Calculated properties

[rev-vdW-DF2] reaction Ti(CH3)2Cp2(g) + 12 H2(g) + 2 SiH4(g) → TiSi2(s) + 12 CH4(g) (remark: this method missed its lab check, putting depositions too far uphill): reaction energy (electronic) = -13.53 eV, reaction free energy ΔG(T = 200 °C, pi = 1 bar for each gas) = -9.94 eV, reaction free energy ΔG(T = 300 °C, pi = 1 bar for each gas) = -9.66 eV, reaction free energy ΔG(T = 400 °C, pi = 1 bar for each gas) = -9.34 eV
[HSE06] cubic diamond (C), Va_C-Va_C complex, charge -1, spin 1/2, about Cs symmetry, nucleus: C with 3 C at 1.50 to 1.51 Å, 3.05 Å from the atom with the most spin (remark: may be spin-contaminated): ¹³C Fermi contact term a = 152 MHz, ¹³C anisotropic hyperfine parameter b (A∥ = a + 2b) = 42.5 MHz, Voronoi spin population of the atom = 0.423 electrons, local s-channel spin population (PAW-sphere projection) = 0.029 electrons, p-orbital spin population in the atom's PAW sphere = 0.241 electrons
[HSE06] a Ge dangling bond (backed by two Ge and one O) with added NH2 near the interface of Al2O3 on Ge(001), 0.8 Å into the Ge from interface 1, the upper (001) face of Ge against Al2O3 (remark: one site in one model; the site was built around H, so may be tight; a lower structure may be missing; the passivant also bonds to other atoms; not checked against measurements): passivation reaction energy (negative = exothermic) with N2 and H2 molecules as reservoirs, EF at mid-gap of Ge = -1.75 eV, energy of passivation by NH3 with elimination of 1/2 H2 (EF midway between the Ge VBM and CBM, negative if exothermic) = -0.63 eV
[DD-PBE0 on HSE06 geometries] α-Al2O3 in R-3c, Ga on Al's site next to Hf on Al's site, charge 0, spin 1/2, about C3 symmetry, nucleus: O with 4 Al at 1.86 to 1.99 Å, 4.95 Å from the atom with the most spin, mean of 3 alike (remark: this charge is never the stable one): ¹⁷O A_iso = -3.37 MHz, ¹⁷O anisotropic HFCC A_aniso (A∥ = A_iso + 2A_aniso) = -0.64 MHz, ¹⁷O quadrupole coupling constant = 3.12 MHz, Voronoi spin population of the atom = 0.004 electrons
[r2SCAN+rVV10] OH-terminated α-cristobalite SiO2(101) with 4.9 single Si-OH groups per nm², band of the O-H stretch of weakly hydrogen-bonded OH bonded to Si (the lower in wavenumber of 2 such; one mode per cell) at the reacting site before the step O-H* + GaMe3 → O-GaMe2* + CH4, in-plane cell area of 1.6 nm²: d_avg of the bonds involved in the stretching mode = 0.968 Å, Cartesian interatomic force constant along the bond = 47.1 eV/Å², dHB(H···O) = 2.30 Å
[HSE06] tetragonal SrTiO3 in I4/mcm, Au on Ti's site, charge -2, spin 1/2, about C1 symmetry, nucleus: O with 1 Ti at 1.84 Å, 1 Au at 2.10 Å and 4 Sr at 2.59 to 2.97 Å, 2.1 Å from the atom with the most spin, mean of 4 alike (remark: this charge is never the stable one; some of the distortion may be the host's own): p-orbital spin population in the atom's PAW sphere = 0.071 electrons
[DD-PBE0 + transition-state theory with r2SCAN prefactors] amorphous indium silicon oxide (In:Si = 5:1 in atomic ratio) with interstitial hydrogen, average over sites (remark: a learned potential made the glass; not checked against measurements; in r2SCAN it would probably ionise first at some sites): log10(rate/s⁻¹) at T = 100 °C, metal-bound H hopping to another metal by the lowest-barrier path, charge -1 = 2.5, log10(rate/s⁻¹) at T = 250 °C, metal-bound H hopping to another metal by the lowest-barrier path, charge -1 = 5.5, log10(rate/s⁻¹) at T = 400 °C, metal-bound H hopping to another metal by the lowest-barrier path, charge -1 = 7.1
[r²SCAN] tungsten substituted on a Ti site at the CSL interface between C54-type TiSi2(001) and Ta-terminated WC-type TaN(0001), one solute per 1.38 nm² of interface, 7:19 surface-cell match, rotation angle 4.2°, TaN under -1.2% and -1.8% in-plane strain, a shortest, c longest (remark: this method missed its lab check; an idealized interface, with no sites tried inside the TaN; the host has moments that may be an artifact; the conductor would break within itself first): ΔW_sep per solute atom (Rice-Wang), solute on the TiSi2 fracture surface, negative for embrittlement = 0.22 eV, solute-induced change in the work of separation per unit area, with the solute left on the TiSi2 fracture surface = 0.03 J/m^2
[DLPNO-CCSD(T)/CBS//B3LYP-D4 plus ωB97M-V/SMD solvation] the aqueous oxidation of the Si-Si bond of Si(SiH3)F2-SiH3 (a cluster model of silicon) by HO2⁻, 2 further explicit waters, etchant at 1 mol/L, multistep oxidation (remark: this method missed its lab check): maximum Gibbs energy rise from the reactants or any minimum to a later transition state at 25 °C = 28.5 kJ mol⁻¹, log10(k_Eyring/s⁻¹) per bond at 25 °C with 1 mol/L etchant = 7.8
[RPBE//rev-vdW-DF2] NiI2 on Al-terminated Ni2Al3(10-11) (remark: the same calculation in rev-vdW-DF2 missed its lab check): ΔE_ads (negative for stable adsorption) = -4.52 eV, E_form (ref. Ni(s), HI(g), H2(g)) = -4.12 eV
[HSE06 on r2SCAN geometries] amorphous indium-zinc oxide (1:2 In:Zn), In atom (bonded to 5 O; 2.75 Å from the defect) at interstitial H (charge +1; as a hydroxyl; nearest metals Zn at 2.4 Å, Zn at 2.5 Å, Zn at 2.6 Å, In at 2.7 Å and Zn at 3.0 Å) (remark: such values missed their lab check, which had only other elements; a learned potential made the glass): ¹¹⁵In quadrupole coupling C_Q (eQV_zz/h) = 188 MHz
[r2SCAN+rVV10] Ge(100)-(2×1), with one OH and one H on each dimer, and every OH on the same side of the row, Cl atom (bonded to Ge of the surface; accepting an H bond from O) of reacted HCl (split into Cl (on Ge) and H2O (with OH from the slab, with no bond to the surface)), coverage 0.78 per nm² (remark: other products may be lower): bond length between adsorbate Cl and surface Ge = 2.23 Å, H···acceptor distance of the hydrogen bond accepted from O = 2.45 Å, z coordinate relative to the highest non-hydrogen atom of the slab without adsorbate = 0.4 Å
[r²SCAN] Li2Sn5 in No. 127: lattice constant a = 10.289 Å, c-axis lattice parameter = 3.107 Å; vs expt.: a = 10.274, c = 3.125 Å (diffraction)
[harmonic transition-state theory on r2SCAN+rVV10//rev-vdW-DF2] surface dissociation step SiF2I2* + * → SiF2I* + I* on Si/Ti-terminated Ti5Si3(0001) (remark: the same calculation in rev-vdW-DF2 missed its lab check on barriers; run without spin, with rev-vdW-DF2's change with spin added; the program warned about an electronic state; it probably has a faster way to split): log10 of the reverse reaction rate per site in s⁻¹ at unit coverages and 300 °C = -6.6, log₁₀ of the surface reaction probability per collision from the gas phase at 300 °C = 0.0
[r2SCAN + Kubo-Greenwood on PBEsol geometries] amorphous Co35Al65, melt-quenched, begun with parallel moments, atoms at rest (remark: the same calculation in PBEsol missed its lab check on glasses; this functional tends to overestimate metals' moments; a learned potential made the glass): residual resistivity of the spin channel parallel to the starting moments = 390 uOhm cm, spin-channel residual resistivity, antiparallel to the starting moments = 600 uOhm cm
[r²SCAN] Hf atom dissolved interstitially in amorphous Zr41Si11N48, initially placed in the largest voids and relaxed, averaged over sites (remark: a learned potential made the glass): QTAIM charge of Hf at the equilibrium position = 2.06 e, Bader atomic volume of Hf in the relaxed resting position = 13.1 Å³, local magnetic moment of Hf in the relaxed position = 0 μ_B, shortest Hf–X distance (X = any atom), relaxed geometry = 2.07 Å